Calculated properties

DFT-PBE gives zinc-blende SnGe (remark: doubtful) a density of states within about 0.2 eV of the Fermi level of 0.053 states/eV per atom.

Experiment gives unstrained BN (hexagonal, P63/mmc) a highest zone-centre phonon of 1370 cm⁻¹ (Lorentz oscillator parameters from literature infrared data). GFN1-xTB (tight binding) gives BN in No. 42 (+2.4% biaxial strain in the (010) plane, other dimensions held) (remark: without LO-TO splitting) a highest zone-center phonon of 1118 cm-1.

DFT (r2SCAN) predicts that LaFePtSn₂ intermetallic in No. 119 has a density of states within about 0.2 eV of the Fermi level of 0.408 states/eV per atom, a spin polarisation near the Fermi level of -4.87 % and a largest spin moment on one atom of 2.819 μB.

PET-OMat-S (machine-learned potential) gives P6TeSe5 in P3m1 (remark: doubtful: it includes the strain energy of another functional's geometry) a formation energy of 0.14 eV/atom.